{"compound": "La3CuO6", "space_group": "P2/m, #10", "method": "r²SCAN+U+rVV10", "mass per unit volume [g cm⁻³]": 6.51, "decomposition energy (negative if stable) [meV per atom]": 10}
{"compound": "Hg2As3P", "space_group": "P21, #4", "method": "phonons at Γ and the response to a field (r²SCAN)", "relative permittivity ε_r (static, AMSET input)": 19.7, "effective polar optical phonon energy [meV]": 9}
{"compound": "PdPt2Al6", "space_group": "P-3m1, #164", "method": "r²SCAN", "minimum plasma energy over polarizations [eV]": 7.15, "ω_p,mid/ω_p,max (principal values)": 1, "solar absorptivity of a planar surface [%]": 17, "visible light transmittance of a film 10 nm thick [%]": 55, "plasmonic FOM (−Re ε/Im ε) at 532 nm": 3.41, "reflectance R at λ = 532 nm [%]": 84}
{"compound": "CuBe2CoO4", "space_group": "R3m, #160", "method": "r²SCAN+U", "BTE-calculated LTC along the a axis at 300 K using r2SCAN+U [W/(m·K)]": 125.99, "b-axis κ_L at 300 K from the phonon BTE with r2SCAN+U [W/(m·K)]": 125.99, "lattice thermal conductivity along the c axis at 300 K (BTE, r2SCAN+U) [W/(m·K)]": 54.69, "lattice thermal conductivity along the most conductive direction at 300 K (BTE, r2SCAN+U) [W/(m·K)]": 125.99, "phonon mean free path at 50% cumulative lattice thermal conductivity at 300 K (BTE, r2SCAN+U) [nm]": 109.2, "average κ_L at 300 K without isotope scattering (r2SCAN+U, phonon BTE) [W/(m·K)]": 105.11}
{"compound": "ε-dititanium nitride", "method": "r²SCAN", "average interband ε_2 from 800 to 2500 nm": 24.9, "spectrally averaged (700–1350 nm) volume-normalised absorption of a small nanosphere in water [μm² per μm³]": 6.4, "spectrally averaged (400–700 nm) volume-normalised absorption of a small nanosphere in water [μm² per μm³]": 14.8}
{"compound": "Ca3MgZn6N6F2", "space_group": "R3m, #160", "method": "Meep, on r²SCAN with the gap of HSE06", "wire-grid extinction ratio (ER) at λ = 193 nm [dB]": 38.7, "193 nm transmittance as a wire-grid polarizer [%]": 26}
{"compound": "tetragonal PdBi2", "method": "anisotropic Eliashberg theory in r²SCAN", "anisotropic Migdal–Eliashberg critical temperature T_c calculated with r²SCAN [K]": 4.6, "measured": "superconducting temperature = 5.4 K (by resistivity and magnetisation, on a single crystal)"}
{"compound": "PaCoGe", "space_group": "F-43m, #216", "system": "start: HSE06, carriers: holes", "method": "G₀W₀@HSE06, with spin-orbit coupling where it matters, at 300 K", "G0W0 hole density-of-states effective mass [m0]": 1.82}
{"compound": "Nd4Zn12PbSnGe4", "space_group": "Pmm2", "method": "r²SCAN, quasi-harmonic to first order", "mean linear thermal expansion coefficient at 300 K from r2SCAN [ppm/K]": 19.5, "mode-averaged Grüneisen parameter at 300 K calculated with the r²SCAN functional": 2.22, "thermal pressure coefficient αK_T at 300 K calculated with r²SCAN [MPa/K]": 4.53}
{"compound": "calcite LuBO3", "space_group": "R-3c", "method": "PBE0", "remark": "without LO-TO splitting", "ω_max(Γ) [cm^-1]": 1269}
{"compound": "TiV6O8", "space_group": "I-42m", "method": "r²SCAN+U", "mass per unit volume [g cm⁻³]": 5.06, "decomposition energy (negative if stable) [meV per atom]": 17}
{"compound": "PtSbAs", "space_group": "P213", "method": "r²SCAN+rVV10", "mass per unit volume [g cm⁻³]": 10.72, "decomposition energy (negative if stable) [meV per atom]": 18, "cohesion energy [eV atom⁻¹]": 4.54}
{"compound": "CsScP2S6(0001) surface", "space_group": "P312, #149", "system": "different surface termination", "method": "r²SCAN+rVV10", "remark": "may be polar", "E_surf [J/m^2]": 0.5}
{"compound": "half-Heusler MgNiBi", "space_group": "F-43m, #216", "method": "r²SCAN+rVV10", "B_0 [GPa]": 81}
{"compound": "CaMgMn2O4", "space_group": "Pmn21, #31", "method": "r²SCAN", "formation energy [eV atom⁻¹]": -2.4}
{"compound": "Cu3NiPd2O6", "space_group": "I4122, #98", "method": "r²SCAN", "formation energy [eV atom⁻¹]": -0.8}